Computed values

When the Bi_Ti defect (3-fold site) in ordered TiMoS3.5Te0.5 [P3m1] (1 in 8) is calculated with OFR2 (remark: doubtful), the total magnetization of the cell is 1.176 Bohr magnetons.

When Nb6VPt(100) [I4/mmm] (4.6 Å film) is calculated with PET-OMAD-S (machine-learned potential), the surface energy per unit area is 2.2 J/m^2.

When strontium gallate [Fd-3m] is calculated with HSE, the volume per atom is 13 Å^3/atom. As measured, SrGa2O4 (P21/c) has a volume of 14.42 Å³/atom (diffraction).

When MnCoFe6Ni16 [Cmmm] is calculated with MEAM (force field), the shear modulus (VRH average) is 80.34 GPa, the VRH Young's modulus is 210.4 GPa, the maximum zone-centre vibrational frequency of the computational cell is 299.7 cm^-1, the enthalpy of mixing ΔH_mix from the Fmmm end members MnFe3Ni8 and CoFe3Ni8 is 0.063 meV per atom, the Poisson's ratio (Voigt–Reuss–Hill average) is 0.309 and the polycrystalline P-wave velocity is 5.851 km s⁻¹.

We ran HSE on a neutral Ti vacancy (site 2 of 3) in HfTi3VN5 [Cm] (30-atom cell, from the pure elements) (remark: doubtful: it includes the strain energy of another functional's geometry) and found that its defect formation energy is 0.7 eV.

We ran GGA-PBEsol on the Dy_Lu defect in M-fergusonite lutetium niobate (25% Dy) and found that its calculated width of the largest electronic gap close to E_F is 1.759 eV.

We ran PET-OMAD-S+D3(BJ) (machine-learned potential) on BaGaAlSe4 [P4/nbm] and found that its shear modulus (VRH average) is 17.31 GPa, its VRH Young's modulus is 44.15 GPa, its stiffness matrix element C11 is 54.53 GPa, its stiffness matrix element C12 is 15.89 GPa, its stiffness matrix element C13 is 19.56 GPa and its stiffness matrix element C33 is 81.75 GPa.

We ran r2SCAN+D3(BJ) on full-Heusler ScAu2Al(110) (4.6 Å film) (remark: doubtful) and found that its mean density of states in a window of roughly ±0.2 eV centred on E_F is 0.483 states/eV per atom.